{"formula": "Cr3C", "sg": "Pnma", "case": "(001) surface, 6.7 Å film", "xc": "HSE06", "work function φ [eV]": 4.51}
{"formula": "RuLaNAs(1 0 0) surface", "sg": "P4/nmm, tetragonal", "case": "4.0 Å thick layer", "xc": "BLYP", "density of states N(E) averaged over approximately EF ± 0.2 eV [states/eV per atom]": 0.673}
{"formula": "KCs4H5", "sg": "R-3m, rhombohedral", "xc": "GAM", "remark": "doubtful", "CBM effective mass [m_e]": 0.48}
{"formula": "Ru2As3P", "sg": "Pm, monoclinic", "xc": "r2SCAN", "a-axis length [Å]": 5.360, "cell length b [Å]": 2.973, "cell parameter along the c axis [Å]": 6.131}
{"formula": "InAlBAs3", "sg": "Pm", "xc": "HSE06", "average volume per atom [A^3/atom]": 21.1}
{"formula": "InSc2Y3N6", "sg": "P-3m1, trigonal", "case": "neutral yttrium-on-scandium antisite (Y_Sc), 36-atom host supercell", "xc": "r2SCAN", "mean outward displacement of first-shell atoms from the defect site [Å]": 0.072, "maximum change in position of a host atom [Å]": 0.084}
{"formula": "LiAu3La4", "sg": "Pmm2, orthorhombic", "xc": "WC", "density of states N(E) averaged over approximately EF ± 0.4 eV [states/eV per atom]": 1.029}
{"formula": "TiS3", "sg": "P21/m", "xc": "r2SCAN+rVV10", "a-axis length [Å]": 4.996, "cell length b [Å]": 3.402, "cell parameter along the c axis [Å]": 8.817, "experimental value": "a = 4.973, b = 3.405, c = 8.815 Å (powder XRD at room temperature, on the paper's own axes)"}
{"formula": "BiIrY", "sg": "P31m, trigonal", "case": "hafnium dopant on an yttrium site (Hf_Y), 1 of 9 replaced", "xc": "vdW-DF3-opt1", "remark": "doubtful: it includes the strain energy of another functional's geometry", "substitutional energy [eV]": 0.65}
{"formula": "NiZr6Si5", "sg": "C2/m, monoclinic", "case": "dopants close together", "xc": "SOGGA", "remark": "doubtful: it includes the strain energy of another functional's geometry", "energy of the pair relative to the two isolated defects [eV]": 1.000}
{"formula": "Mg4In3", "sg": "P63/m", "case": "Ag substituting for Mg (next to 9 In and 3 Mg), 1 in 16", "xc": "PBEsol", "density of states N(E) averaged over approximately EF ± 0.4 eV [states/eV per atom]": 0.397}
{"formula": "Ge3Si", "sg": "I-42d", "case": "neutral Si vacancy, 64-atom cell, Ge-rich", "xc": "r2SCAN", "remark": "doubtful", "E_f [eV]": 2.76}
{"formula": "NiC4N6", "sg": "P42/mnm", "case": "Sb substituting for Ni, 1 in 4", "xc": "r2SCAN", "remark": "doubtful: the cells may differ in a second way, such as a distortion that only some of them made, so their differences needn't come from the stated change", "substitutional energy [eV]": 2.94}
{"formula": "Sc5SiSe4", "sg": "I4/m", "xc": "PET-MAD-S 1.6 (machine-learned potential)", "heat of formation [eV/atom]": -1.68}
{"formula": "FeVMg6O8", "sg": "P4/mmm, tetragonal", "case": "neutral vacancy on the magnesium sublattice (v_Mg) (site 3 of 3), 32-atom host supercell", "xc": "rMS-RPBEl", "remark": "doubtful: the cells may differ in a second way, such as a distortion that only some of them made, so their differences needn't come from the stated change", "density of states N(E) averaged over approximately EF ± 0.4 eV [states/eV per atom]": 0.139, "spin polarisation near the Fermi level [%]": 20.62}
{"formula": "D022 Al3Nb", "case": "arsenic dopant on a niobium site (As_Nb), 11.1% As doping", "xc": "LDA", "density of states N(E) averaged over approximately EF ± 0.4 eV [states/eV per atom]": 0.224}
{"formula": "CsF2", "sg": "I4/mmm, tetragonal", "xc": "r2SCAN", "average volume per atom [A^3/atom]": 21.1}
{"formula": "In4Au2Cu2AgPd3", "sg": "P3m1, trigonal", "xc": "PBEsol", "density of states N(E) averaged over approximately EF ± 0.4 eV [states/eV per atom]": 0.319}
{"formula": "Nb5Ta2(0001) surface", "sg": "R-3m, rhombohedral", "case": "13.3 Å thick layer", "xc": "r2SCAN+SOC", "surface energy per unit area [J/m²]": 2.89}
{"formula": "Zn2GaNO2", "sg": "Cmc21", "case": "Pb substituting for Ga, 1 in 6", "xc": "LDA", "remark": "doubtful", "net spin magnetic moment per cell [Bohr magnetons]": 0.185, "maximum site-projected spin moment [Bohr magnetons]": 0.030}
{"formula": "Mo5V2(0 0 1) surface", "sg": "C2/m, monoclinic", "case": "13.6 Å thick layer", "xc": "r2SCAN", "density of states N(E) averaged over approximately EF ± 0.2 eV [states/eV per atom]": 0.656}
{"formula": "TiTaRuCo", "sg": "Pmmm", "xc": "r2SCAN", "density of states N(E) averaged over approximately EF ± 0.4 eV [states/eV per atom]": 0.487, "spin polarisation near the Fermi level [%]": 46.61, "maximum site-projected spin moment [Bohr magnetons]": 1.627}
{"formula": "Sr3BaS4", "sg": "P4/mmm, tetragonal", "case": "neutral vacancy on the sulfur sublattice (V_S) (next to 6 Sr), 32-atom cell, chemical potentials of the pure elements", "xc": "r2SCAN", "E_f [eV]": 5.39}
{"formula": "Cu5Sc5O13", "sg": "P1, triclinic", "case": "yttrium dopant on a scandium site (Y_Sc) (site 3 of 5), 20% Y doping", "xc": "PBEsol", "calculated largest energy gap near the Fermi level [eV]": 1.936, "calculated E_gap (HOMO-LUMO) [eV]": 0.064}
{"formula": "La2OS2", "case": "(010) film, about 8 Å thick (on the ordered crystal's own axes), with Se for the outermost S", "xc": "HSE06", "calculated energy gap [eV]": 2.51}
{"formula": "CuAu5Mn", "sg": "P4/mmm, tetragonal", "xc": "PBEsol", "density of states N(E) averaged over approximately EF ± 0.4 eV [states/eV per atom]": 0.327, "spin polarisation near the Fermi level [%]": -22.87, "maximum site-projected spin moment [Bohr magnetons]": 4.228}
{"formula": "Mg12RhIn3", "sg": "P4/mmm", "xc": "PET-OMAD-S (machine-learned potential)", "single-crystal elastic constant C44 [GPa]": 25.21, "Voigt-Reuss-Hill Poisson ratio ν_VRH": 0.284}
{"formula": "B2 AlRu", "case": "beryllium dopant on a ruthenium site (Be_Ru), 1 of 16 replaced", "xc": "PBEsol", "density of states N(E) averaged over approximately EF ± 0.4 eV [states/eV per atom]": 0.694}
{"formula": "VTiZrN3", "sg": "P3m1, trigonal", "xc": "rSCAN", "remark": "doubtful: the cell's symmetry or starting geometry may have kept it from a lower structure", "density of states N(E) averaged over approximately EF ± 0.4 eV [states/eV per atom]": 0.553}
{"formula": "Pt7Mg3", "case": "(100) thin film, ~14 Å thick ({110} of the parent cubic lattice)", "xc": "PBEsol", "density of states N(E) averaged over approximately EF ± 0.2 eV [states/eV per atom]": 0.664}
{"formula": "AgNiLaSi2(1 0 0) surface", "sg": "P4/nmm, tetragonal", "case": "8.3 Å thick layer", "xc": "LDA", "remark": "doubtful: it includes the strain energy of another functional's geometry", "surface energy per unit area [J/m²]": 1.65}
{"formula": "In8PAs6Sb", "sg": "Fmm2", "case": "neutral In vacancy (next to 4 As), 32-atom cell, from the pure elements", "xc": "HSE06", "remark": "doubtful: it includes the strain energy of another functional's geometry", "E_f [eV]": 4.38}